First-principles data

Compound; Symmetry; observed; Functional; V/N [Å3/atom]
BaSc2Te4; Pnma, No. 62; -; r²SCAN+rVV10; 32.0
CdC5N4H5Cl3; P21/c, No. 14; volume = 13.74 Å³/atom (298 K, diffraction); r²SCAN+rVV10; 12.4